DFT results

When ordered Pd2ZnSn0.5Ge0.5 (P4/mmm) is calculated with vdW-DF2, the density of states within about 0.4 eV of the Fermi level is 0.360 states/eV per atom.
We ran r²SCAN on the (001) surface plane of MoRh2 (Pnma) (4.1 Å film) and found that its work function is 4.18 eV.
When a (100) surface slab of IrB (about 8 Å thick, with Co for the outermost Ir) is calculated with r²SCAN (remark: doubtful), the work function is 4.86 eV.
When an indium-for-aluminum substitution in V2Ir3Al (P4/mmm) (1 in 4) is calculated with HSE12s, the density of states within about 0.4 eV of the Fermi level is 0.599 states/eV per atom.
When a neutral titanium antisite on the magnesium site in MgTiCu4 (P4/mmm) (24-atom cell, from the pure elements) is calculated with GGA-PBEsol, the defect formation energy is -0.26 eV.
We ran r²SCAN+SOC on Mg4CuGa (C2/c) and found that its density of states within about 0.4 eV of the Fermi level is 0.366 states/eV per atom.
We ran r²SCAN-L on WMo2Cr (F-43m) (remark: doubtful: the moment doesn't fit the electron count, so bands are partly filled on this k-mesh) and found that its largest spin moment on one atom is 0.325 μB.
We ran TM on the (001) surface plane of NbSi (P2_13) (10.0 Å film) and found that its density of states within about 0.2 eV of the Fermi level is 0.560 states/eV per atom.
When Pt4InP (P4/mmm) is calculated with vdW-DF-C09, the density of states within about 0.4 eV of the Fermi level is 0.323 states/eV per atom.
When Ta substituting for Ti (14-fold site) in Ti3NbMn4 (Pmmm) (1 in 12) is calculated with optB88-vdW, the density of states within about 0.4 eV of the Fermi level is 0.967 states/eV per atom.
When the (010) surface of PbSn5Te6 (C2/m) (13.4 Å film) is calculated with SCAN (remark: doubtful: it includes the strain energy of another functional's geometry), the surface energy is 0.25 J/m2.
When the (11-20) surface plane of Zn3S2Te (P3m1) (7.9 Å film) is calculated with HSE, the electron affinity is 3.25 eV.
When La4PSe2S (I4/mmm) is calculated with r²SCAN+D3(BJ)-ATM, the density of states within about 0.4 eV of the Fermi level is 0.484 states/eV per atom and the energy of mixing from La4PSe3 and La4PS3 in the I4/mmm structure is 12.46 meV/atom.
When a sulfur-for-oxygen substitution (4-fold site) in SrNi2V2O8 (R-3) (1 in 32) is calculated with r²SCANh, the theoretical widest gap near the Fermi level is 3.479 eV, the theoretical gap between filled and empty levels is 3.479 eV, the net spin moment of the cell is 0.000 μB and the largest spin moment on one atom is 1.706 μB.
When the (001) surface plane of wolframite-type MgMoO4 (9.8 Å film) is calculated with GGA-PBEsol, the theoretical smallest direct gap is 3.145 eV. In the lab, MgMoO4 (C2/m) shows an optical gap of 4.97 eV (the energy at which the edge's Urbach tails converge, from 100 to 500 K, by optical absorption, on a single crystal).
We ran HLE16 on the (010) surface of CsCl2 (C2/m) (9.4 Å film) and found that its electron affinity is 5.69 eV.
We ran r²SCAN+D3(BJ)+SOC on a neutral hydrogen interstitial defect in WTi2C2Si (P3m1) (48-atom cell) and found that its density of states within about 0.4 eV of the Fermi level is 0.372 states/eV per atom.
We ran r²SCAN on a gold-for-gallium substitution in GaN (1 in 18) and found that its net spin moment of the cell is 2 μB and its largest spin moment on one atom is 0.493 μB.
When a magnesium-for-tantalum substitution in NiTa2O6 (P4_2/mnm) (1 in 8) is calculated with B3LYP, the theoretical widest gap near the Fermi level is 1.900 eV, the theoretical gap between filled and empty levels is 1.900 eV, the net spin moment of the cell is 5 μB and the largest spin moment on one atom is 1.714 μB.
We ran HSE on a (100) surface slab of AgIn (about 13 Å thick (on the ordered crystal's own axes), with Al for the outermost In) (remark: doubtful) and found that its density of states within about 0.2 eV of the Fermi level is 0.245 states/eV per atom.
We ran MACE-MPA-0 (machine-learned potential) on a manganese-for-platinum substitution in RhPtNiGa (F-43m) (1 in 8) and found that its substitution energy is 0.35 eV.
We ran r²SCAN on the (101) surface of YGa6 (P4/nbm) (11.6 Å film) and found that its work function is 4.09 eV.
When the (110) surface plane of V2NiCu (P4/mmm) (8.8 Å film) is calculated with DFT-LDA, the density of states within about 0.2 eV of the Fermi level is 1.172 states/eV per atom.
We ran GGA-PBEsol on Cu3AgIn4Te8 (R3m) and found that its energy of formation is -0.18 eV/atom.